DFT results

According to r2SCAN, vacancy-ordered double perovskite SnRb₂Cl₆ has an average volume per atom of 29 Å³ per atom. Measurements on it find a volume of 28.94 Å³/atom (diffraction).